First-principles data

With GGA-PBE, we obtain for gamma-tungsten oxide (W₁₈O₄₉) a mean atomic volume of 13.5 Å³ per atom. In the lab, W18O49 (P2/m) shows a volume of 13.16 Å³/atom (diffraction). Calculations on NaInO₂ (R3̄m) with BLYP yield an enthalpy of formation of -1.67 eV per atom. With r2SCAN+D3, we obtain for BaSn5 (P6/mmm) a P-wave velocity of 3.06 km/s, a transverse sound velocity v_t of 1.56 km/s and a Debye temp. of 164 K. As measured, it has a Debye temperature of 182 K (roughly, from the low-temperature heat capacity, on a single crystal). With r2SCAN+D4, we obtain for delta-NaAsSe₂ a lattice parameter a of 5.825 angstrom, a b of 24.172 angstrom and a length of lattice vector c of 11.862 angstrom. When it is measured, a = 5.83, b = 24.27, c = 11.82 Å (diffraction, on the paper's own axes).